DFT results

When silicon diselenide (SiSe2) [Ibam] (external pressure of 8 GPa) is calculated with r2SCAN+D3(BJ), the volume per atom is 21.6 Å³/atom. In experiments on SiSe2 (Ibam) at ambient pressure, the volume is 28.25 Å³/atom (diffraction).